DFT results

AlWTiC in P63mc, #186 was studied in DFT (PBEsol), where its cell volume per atom equals 13.2 Å³ per atom.

Within PET-MAD-S 1.6 (machine-learned potential), YAgMg in P63/mmc is found to have a cell volume per atom of 23.2 Å³ per atom. Experimentally, YAgMg (P-62m) has a volume of 23.37 Å³/atom (diffraction).